First-principles data

- SnZrTi2O8 (#89): mTASK median energy of the optical transitions 7.977 eV
- In6PBi2Sb3 (#8), +3% uniaxial deformation along [001]: r2SCAN density of states within about 0.4 eV of the Fermi level 0.074 states/eV per atom, energy relative to the unstrained cell 5.031 meV/atom, uniaxial stress, positive in tension 1.595 GPa
- Re3Si (#223): PBEsol lowest optical phonon at the zone centre (negative if imaginary) -65.81 cm⁻¹
- C15 LaNi2 (#227): r2SCAN+rVV10 volume 16.0 Å³/atom; vs measured: volume 16.80 Å³/atom (diffraction)